When a (101)-oriented SrCu₂As₂ surface (No. 139) (7.7-Å-thick slab) is calculated with PBEsol, the work function is 4.7 eV. We ran PBEsol on a neutral Ge vacancy (8-fold site) in HfGe2 (Cmcm) (30-atom cell) and found that its average outward breathing displacement of the defect's nearest neighbours is -0.066 Å and its maximum host-atom displacement Δr_max is 0.194 Å. We ran PBE+D3(BJ) on Cl_S (site 4 of 7) in W₂Mo₂S₇Se (No. 8) (1 out of 14) and found that its unit-cell parameter a is 25.07 Å, its unit-cell edge length b is 3.158 Å, its c-axis lattice parameter is 5.480 Å, its average distance from the impurity site to the 3 nearest atoms is 2.509 Å and its volume change per atom is -0.107 %. When Bi_Te (next to 2 Mo and 1 W) in a sheet of WMoTe₄ (1 out of 24) is calculated with PBE, the computed width of the largest electronic gap close to EF is 0.969 eV and the computed ε(lowest unoccupied) − ε(highest occupied) is 0.000 eV. Measurements on TiPdGe (P-62m) find a = 6.603, c = 3.7 Å (293 K, diffraction). When TiPdGe (No. 189) is calculated with PBE, the unit-cell parameter a is 6.651 Å, the c-axis lattice parameter is 3.727 Å, the density ρ is 7.918 g/cc, the mean nearest-neighbor separation is 2.583 Å and the shortest interatomic contact is 2.498 Å. When Ga_Si in SrAl₂Si₂ (No. 164) (1 out of 12) is calculated with SevenNet-l3i5 (machine-learned potential), the substitution energy is 0.3 eV. In experiments on BN (F-43m), a = 3.616 Å (cubic, 300 K) and the density is 3.5 g/cm³ (cubic, approximate). We ran PBE on c-BN and found that its unit-cell parameter a is 3.626 Å, its density ρ is 3.459 g/cc, its mean nearest-neighbor separation is 1.570 Å and its average distance d_avg from N to the 4 nearest atoms is 1.570 Å. When WN (P63mc) is calculated with PBE, the unit-cell parameter a is 2.916 Å and the c-axis lattice parameter is 6.445 Å. When the (110) surface of CoPdGeSi (P4mm) (9.3 Å film) is calculated with MACE-MPA-0 (machine-learned potential), the γ_surf is 0.7 J/m2. When a (100)-oriented CaSb₂ surface (No. 63) (4.6-Å-thick slab) is calculated with PBEsol, the γ_surf is 0.7 J/m2. When As_S in GeSiS₄ (No. 82) (1 out of 20) is calculated with PBE, the cell spin magnetic moment is 1 μ_B and the largest local spin magnetic moment μ_spin is 0.303 μ_B. We ran PBE on AlB₂P₃ (No. 156) and found that its unit-cell parameter a is 3.418 Å and its c-axis lattice parameter is 8.636 Å. We ran PET-OMat-S (machine-learned potential) on NiCu₂Al₃ (No. 164) and found that its lowest optical phonon frequency at Γ (imaginary shown as negative) is 103.0 cm-1. When Ni₂FePt (No. 123) is calculated with r²SCAN, the average DOS within approximately ±0.4 eV of the Fermi level is 0.571 states/eV per atom, the spin polarization ratio near the Fermi energy is -54.37 % and the largest local spin magnetic moment μ_spin is 3.328 μ_B. When a neutral P-on-Sb antisite in In4SbP3 (P-43m) (32-atom cell) is calculated with B3LYP, the computed width of the largest electronic gap close to EF is 1.016 eV and the computed ε(lowest unoccupied) − ε(highest occupied) is 1.016 eV. We ran LAK on La₆PbSn (No. 123) (remark: doubtful: it includes the strain energy of another functional's geometry) and found that its formation energy is -0.4 eV/atom.